Calculated properties

r²SCAN predicts that ScTiZr$_6$Cu$_4$ (space group I4mm) has a cell volume per atom of 18.7 Å³ per atom.
r²SCAN predicts that KGeO$_6$I (space group P312) (remark: without LO-TO splitting) has a highest optical phonon frequency at Γ of 716 cm-1.
r²SCAN predicts that InGa$_2$BAs$_4$ (space group Pmm2) has an E$_{form}$ of -0.17 eV/atom.
HSE06+BSE predicts that bismuth vanadate (space group C2) has an electron–hole binding energy of the lowest direct excitonic state of 1.354 eV, a lowest optically allowed excitonic transition energy of 3.109 eV, an optical absorption threshold at 10 per micron of 3.654 eV, an optical reflectivity at a wavelength of 589 nm of 14.07 % and a n(589 nm) of 2.201. Experiment gives BiVO4 (phase not stated) a refractive index of 2.45 (single crystal, at 670 nm, mean refractive index).
PET-MAD-S 1.6+D3(BJ) (machine-learned potential) predicts that B4P3Sb (space group Amm2) has an E$_{form}$ of -0.19 eV/atom.
r2SCAN+SOC gives Rb2LiBi (space group Cmcm) (+2% biaxial strain in the (001) plane) a cell volume per atom of 42.7 Å³ per atom.
r²SCAN gives cadmium sulfide (space group R3m) a lowest zone-center optical phonon frequency (negative if imaginary) of 29.58 cm-1, a mean κ$_{lat}$ (T = 300 K) of 11.88 W/mK, a κ$_{lat}$ ⊥ c at 300 K of 12.23 W/mK and a κ$_l$,avg (300 K, no isotope scattering) of 12.42 W/mK. As measured, CdS (P63mc) has a thermal conductivity of 15.91 W/(m K) (298 K). As measured, CdS (greenockite, P63mc) has a thermal conductivity of 14 W/(m K) (in the basal plane).
rigid-ion Morse (force field) predicts that Ba$_3$Ti$_2$O$_7$ (space group I4/mmm) has a cell volume per atom of 14.3 Å³ per atom.
PET-OMat-S (machine-learned potential) predicts that In8PAs6Sb (space group R3m) has an E$_{form}$ of -0.20 eV/atom.
r2SCAN+D3(BJ) gives ordered Sb$_2$S$_{1.5}$Se$_{0.5}$Te (space group R3m) a cell volume per atom of 27.3 Å³ per atom.
r²SCAN gives Fe$_3$Ga (space group Immm) (+1% uniaxial strain along [010]) a net magnetization of 1.92 Bohr magnetons per atom.
HSE06 predicts that Ca$_2$Sc$_3$GaTe$_8$ (space group Pm) has a calculated minimum direct band gap of 1.507 eV.
HSE06 gives CaAu4ZnIn (space group I-4m2) an incompressibility of 93 GPa.
LDA gives RuO2 (space group P42/mnm) (+2% biaxial strain in the (110) plane) a cell volume per atom of 10.4 Å³ per atom. In experiments on unstrained RuO2 (P42/mnm), the volume is 10.45 Å³/atom (diffraction).
LDA predicts that CrSnO$_2$ (space group P6$_3$/mmc) (+1.5% biaxial strain in the (11-20) plane) has a largest local spin magnetic moment μ$_{spin}$ of 3.044 Bohr magnetons.
MACE-MPA-0 (machine-learned potential) predicts that TaNbCN (space group P6$_3$mc) has an E$_{form}$ of -0.83 eV/atom.
SevenNet-l3i5 (machine-learned potential) gives MgHfAs2 (space group R-3m) a cell volume per atom of 20.6 Å³ per atom.
LDA gives 3R-molybdenum diselenide (space group R3m) (+1.5% uniaxial strain along [1-100], other dimensions held) an E$_{strain}$ of 2.570 meV per atom and a uniaxial tensile stress (negative in compression) of 2.746 GPa.
DD-PBE0 predicts that PtS2Cl6 (space group P-1) (at 2 GPa) has a calculated minimum direct band gap of 3.377 eV.
MACE-MPA-0 (machine-learned potential) predicts that LaPdGe (space group P6$_3$/mmc) has an E$_{form}$ of -0.95 eV/atom.
r2SCAN+SOC predicts that MgNbCu$_4$ (space group F-43m) has a cell volume per atom of 13.7 Å³ per atom.
optB88-vdW predicts that ScSnSbTe$_4$ (space group R3m) (-1% uniaxial strain along [0001]) has a cell volume per atom of 32.7 Å³ per atom.
RS-DDH+SOC predicts that RbZnSb (space group P63/mmc) (on the lattice of KZnSb) has a calculated bandgap of 1.12 eV.
HSE06 predicts that La$_2$CuAg (space group R3m) has a density of states N(E) averaged over approximately E$_F$ ± 0.2 eV of 1.133 states/eV per atom and an average Fermi velocity of 2.202 10⁵ m/s.